## ordered Mg0.4Cd0.6Se (space group I-4m2, No. 119)
Boltzmann equation in r2SCAN+rVV10 results
off-diagonal fraction κOD/κL at 300 K (BTE, r2SCAN): 2.23 %
max/min LTC anisotropy at 300 K (DFT-r2SCAN + BTE): 1.36
300 K lattice thermal conductivity (LTC) in the lowest-κ direction from r2SCAN Boltzmann transport calculations: 3.85 W/mK
average relative linewidth ⟨Γ/ω⟩ at 300 K from the r2SCAN phonon Boltzmann equation: 1.50 %
average lattice thermal conductivity at 300 K (r2SCAN+rVV10): 4.8 W/mK

## half-Heusler TiPdSn (space group F-43m)
Boltzmann equation in r2SCAN results
off-diagonal fraction κOD/κL at 300 K (BTE, r2SCAN): 0.49 %
max/min LTC anisotropy at 300 K (DFT-r2SCAN + BTE): 1.00
300 K lattice thermal conductivity (LTC) in the lowest-κ direction from r2SCAN Boltzmann transport calculations: 14.55 W/mK
mean relative phonon linewidth at 300 K (r2SCAN): 0.6 %
isotropic average of the lattice thermal conductivity tensor at 300 K (Boltzmann transport, r2SCAN meta-GGA): 14.55 W/mK

## MgScAlO4 (space group R3m, No. 160)
Boltzmann equation in r2SCAN results
off-diagonal fraction κOD/κL at 300 K (BTE, r2SCAN): 1.44 %
r2SCAN anisotropy ratio (max/min) of the lattice thermal conductivity κL at 300 K: 1.46
lattice thermal conductivity along the least conductive direction at 300 K (r2SCAN): 17.93 W/mK
mean relative phonon linewidth at 300 K (r2SCAN): 1.5 %
isotropic average of the lattice thermal conductivity tensor at 300 K (Boltzmann transport, r2SCAN meta-GGA): 23.46 W/mK
observed: MgScAlO4 (R-3m): thermal conductivity 6.2 W/(m K) (295 K, dc heated bar)

## LaTiSbO6 (space group P312)
Boltzmann equation in r2SCAN results
off-diagonal fraction κOD/κL at 300 K (BTE, r2SCAN): 4.89 %
max/min LTC anisotropy at 300 K (DFT-r2SCAN + BTE): 1.24
300 K lattice thermal conductivity (LTC) in the lowest-κ direction from r2SCAN Boltzmann transport calculations: 4.29 W/mK
average relative linewidth ⟨Γ/ω⟩ at 300 K from the r2SCAN phonon Boltzmann equation: 2.02 %
isotropic average of the lattice thermal conductivity tensor at 300 K (Boltzmann transport, r2SCAN meta-GGA): 4.97 W/mK
r²SCAN κl,avg at T = 300 K and grain size d = 20 nm: 2.69 W/mK

## Nd2Pd2O5 (space group P4_2/m, No. 84)
Boltzmann equation in r2SCAN results
off-diagonal fraction κOD/κL at 300 K (BTE, r2SCAN): 4.04 %
r2SCAN anisotropy ratio (max/min) of the lattice thermal conductivity κL at 300 K: 1.42
lattice thermal conductivity along the least conductive direction at 300 K (r2SCAN): 6.77 W/mK
mean relative phonon linewidth at 300 K (r2SCAN): 1.1 %
isotropic average of the lattice thermal conductivity tensor at 300 K (Boltzmann transport, r2SCAN meta-GGA): 7.72 W/mK

## ordered GaSb0.75P0.25 (space group P-43m, No. 215)
Boltzmann equation in r2SCAN+rVV10 results
off-diagonal fraction κOD/κL at 300 K (BTE, r2SCAN): 0.71 %
max/min LTC anisotropy at 300 K (DFT-r2SCAN + BTE): 1.00
300 K lattice thermal conductivity (LTC) in the lowest-κ direction from r2SCAN Boltzmann transport calculations: 22.63 W/mK
average relative linewidth ⟨Γ/ω⟩ at 300 K from the r2SCAN phonon Boltzmann equation: 0.63 %
average lattice thermal conductivity at 300 K (r2SCAN+rVV10): 22.63 W/mK

## Ba3MgTa2O9 (space group P-3m1)
Boltzmann equation in r2SCAN results
off-diagonal fraction κOD/κL at 300 K (BTE, r2SCAN): 7.17 %
max/min LTC anisotropy at 300 K (DFT-r2SCAN + BTE): 1.15
300 K lattice thermal conductivity (LTC) in the lowest-κ direction from r2SCAN Boltzmann transport calculations: 5.56 W/mK
average relative linewidth ⟨Γ/ω⟩ at 300 K from the r2SCAN phonon Boltzmann equation: 1.62 %
κl,avg at T = 300 K (r²SCAN): 6.1 W/mK

## BaY2O4 (space group Pnma)
Boltzmann equation in r2SCAN results
off-diagonal fraction κOD/κL at 300 K (BTE, r2SCAN): 7.14 %
r2SCAN anisotropy ratio (max/min) of the lattice thermal conductivity κL at 300 K: 2.55
lattice thermal conductivity along the least conductive direction at 300 K (r2SCAN): 3.38 W/mK
mean relative phonon linewidth at 300 K (r2SCAN): 2.1 %
isotropic average of the lattice thermal conductivity tensor at 300 K (Boltzmann transport, r2SCAN meta-GGA): 5.32 W/mK
observed: thermal conductivity 3.1 W/(m K) (orthorhombic, 298 K)

## MgGeTeO6 (space group P-31c, No. 163)
Boltzmann equation in r2SCAN results
off-diagonal fraction κOD/κL at 300 K (BTE, r2SCAN): 3.22 %
max/min LTC anisotropy at 300 K (DFT-r2SCAN + BTE): 2.31
300 K lattice thermal conductivity (LTC) in the lowest-κ direction from r2SCAN Boltzmann transport calculations: 6.33 W/mK
average relative linewidth ⟨Γ/ω⟩ at 300 K from the r2SCAN phonon Boltzmann equation: 1.17 %
κl,avg at T = 300 K (r²SCAN): 11.88 W/mK

## ordered GaSb0.5P0.5 (space group I-42d, No. 122)
Boltzmann equation in r2SCAN+rVV10 results
off-diagonal fraction κOD/κL at 300 K (BTE, r2SCAN): 0.54 %
max/min LTC anisotropy at 300 K (DFT-r2SCAN + BTE): 1.13
300 K lattice thermal conductivity (LTC) in the lowest-κ direction from r2SCAN Boltzmann transport calculations: 25.21 W/mK
average relative linewidth ⟨Γ/ω⟩ at 300 K from the r2SCAN phonon Boltzmann equation: 0.45 %
isotropic average of the lattice thermal conductivity tensor at 300 K (Boltzmann transport, r2SCAN meta-GGA): 27.41 W/mK

## Sr4Cu2O7 (space group P2_1/c, No. 14)
Boltzmann equation in r2SCAN results
off-diagonal fraction κOD/κL at 300 K (BTE, r2SCAN): 9.85 %
max/min LTC anisotropy at 300 K (DFT-r2SCAN + BTE): 1.32
300 K lattice thermal conductivity (LTC) in the lowest-κ direction from r2SCAN Boltzmann transport calculations: 3.51 W/mK
mean relative phonon linewidth at 300 K (r2SCAN): 2.8 %
isotropic average of the lattice thermal conductivity tensor at 300 K (Boltzmann transport, r2SCAN meta-GGA): 3.97 W/mK

## ε-indium sulphide
Boltzmann equation in r2SCAN results
off-diagonal fraction κOD/κL at 300 K (BTE, r2SCAN): 6.10 %
r2SCAN anisotropy ratio (max/min) of the lattice thermal conductivity κL at 300 K: 1.27
lattice thermal conductivity along the least conductive direction at 300 K (r2SCAN): 3.49 W/mK
mean relative phonon linewidth at 300 K (r2SCAN): 3.0 %
isotropic average of the lattice thermal conductivity tensor at 300 K (Boltzmann transport, r2SCAN meta-GGA): 3.81 W/mK